Computed values

Cd2GaTaBi4 [Pmm2] by r²SCAN => volume 35.2 Å³/atom
cobalt(II) telluride [No. 194] by LDA (remark: doubtful: it includes the strain energy of another functional's geometry) => energy of formation -0.15 eV/atom; vs experimental value: formation enthalpy = -37.6 kJ/mol (NiAs type, 298 K)
TiPtNi2Si8 [No. 65] by GGA-PBE => density of states within about 0.4 eV of the Fermi level 0.414 states/eV per atom
SrFe2ZrO6 [No. 123], pressure: 12 GPa by PW91+U => density of states within about 0.2 eV of the Fermi level 0.384 states/eV per atom, spin polarisation near the Fermi level -53.82 %, largest spin moment on one atom 3.578 μB
SnSiO4 [No. 65], +1.6% (100) biaxial strain by GGA-PBE => volume 10.5 Å³/atom
ScBN2 [No. 156] by GGA-PBEsol => energy of formation -0.83 eV/atom
lautite (CuAsS) [Pnma], +1% biaxial strain in the (001) plane by r²SCAN => lattice constant a 11.45 Å, lattice constant b 3.807 Å, lattice constant c 5.348 Å, density 4.857 g/cm³, mean distance to the nearest neighbour 2.275 Å, shortest distance from Cu to its first shell of neighbours 2.283 Å; vs experimental value: CuAsS (Pnma): a = 11.356, b = 3.754, c = 5.453 Å (diffraction, on the paper's own axes); unstrained CuAsS (lautite, Pna21): density = 4.9 g/cm³
hafnium diselenide [No. 14], -1% (100) biaxial strain by GGA-PBE => lowest optical phonon at the zone centre (negative if imaginary) 48.99 cm⁻¹
TaWN2 [No. 25], under biaxial strain of +3% in the (100) plane, other dimensions fixed by rev-vdW-DF2 => density of states within about 0.2 eV of the Fermi level 0.431 states/eV per atom, mean Fermi velocity 4.639 10⁵ m/s, energy relative to the unstrained cell 46.46 meV/atom, mean in-plane stress, positive in tension 21.87 GPa
maldonite (Au2Bi), pressure: 0.5 GPa by LDA => density of states within about 0.2 eV of the Fermi level 0.227 states/eV per atom
Na3LiBr4 [No. 215] by GGA-PBEsol => energy of formation -1.60 eV/atom
layered lithium cobalt oxide by optB88-vdW => calculated smallest direct gap 1.312 eV
Sr2ScBiO6 [No. 123] by GGA-PBE => density 5.949 g/cm³, mean distance to the nearest neighbour 2.220 Å, lattice constant a 4.188 Å, lattice constant c 8.357 Å, mean distance from the Bi site to its 6 nearest neighbours 2.084 Å
Li6Hf2Se7 [No. 15] by revPBE => calculated band gap 1.60 eV
GeSc2Te4 [Cccm] by PW91 (remark: doubtful: it includes the strain energy of another functional's geometry) => energy of formation -0.80 eV/atom
In2Ge2O5 [P-3m1] by rVV10 (remark: doubtful) => hole mass (harmonic mean over directions) 1.188 m_e
Zr6IrNi6Al16 [No. 225] by GGA-PBE => volume 15.3 Å³/atom
LaSn3 [Pm-3m], on the lattice of LaPb3 by GGA-PBE (remark: doubtful) => density of states within about 0.2 eV of the Fermi level 0.641 states/eV per atom, mean Fermi velocity 5.395 10⁵ m/s
Cd3SSe2 [No. 119] by r²SCAN => elastic constant C33 66.57 GPa, elastic constant C44 23.47 GPa, Poisson's ratio (Hill average) 0.368, longitudinal speed of sound in a polycrystal 3.800 km/s, transverse speed of sound in a polycrystal 1.734 km/s, elastic Debye temperature 192.7 K
SrTiO3 [Amm2], +2% biaxial strain in the (010) plane, other dimensions held by r²SCAN => energy relative to the unstrained cell 11.11 meV/atom, mean in-plane stress, positive in tension 7.337 GPa
SrSnO2 [No. 36] by rVV10 => volume 17.5 Å³/atom
PdAg3Au2Sn2 [No. 6] by GGA-PBE => density 11.69 g/cm³, mean distance to the nearest neighbour 2.923 Å, lattice constant a 5.196 Å, lattice constant b 4.783 Å, lattice constant c 6.067 Å, β of the conventional cell 90.43 °
V2S3Se, 2D slab, isotropic in-plane strain of +1% by HSEsol (remark: doubtful: the run may have ended in a false, metastable or unconverged electronic or spin state) => largest spin moment on one atom 1.223 μB
BaSrZr2O6 [No. 63] by r²SCAN => volume 14.4 Å³/atom
Mo2SSe3 [No. 164], P-3m1 site ordering, fraction of unlike pairs = 5% by GFN1-xTB (tight binding) (remark: doubtful: it relaxed to a cell whose proportions differ from the given one's by over 8%) => calculated band gap 0.83 eV
W4N3 [I4/mmm], at 4 GPa by r²SCAN => calculated band gap 0.00 eV
cuprous chromite [No. 166], pressure: 6 GPa by GGA-PBE (remark: doubtful) => largest spin moment on one atom 1.698 μB; vs experimental value: CuCrO2 (R-3m) at ambient pressure: ordered moment = 2.8 μB (single crystal, for Cr, 5 K, neutron diffraction)
KScHf2O6 [No. 121] by r2SCANh => calculated band gap 4.55 eV
VReSe2S2, 2D slab, uniaxially strained in-plane by +1%, normal to a shortest lattice vector, remaining dimensions unchanged by PW91 (remark: doubtful) => ionization energy 5.28 eV
Ga3Al2P4As [No. 8], uniaxial strain ∥ [001]: +3% by GLLB-SC => calculated band gap 2.27 eV
Ti4Co7Ge6 [No. 229], uniaxial strain ∥ [111]: +2% by GGA-PBEsol => volume 12.8 Å³/atom
HfWO4 [No. 123], under biaxial strain of +3% in the (110) plane, other dimensions fixed by GGA-PBEsol => density of states within about 0.2 eV of the Fermi level 0.826 states/eV per atom, energy relative to the unstrained cell 36.58 meV/atom, mean in-plane stress, positive in tension 18.34 GPa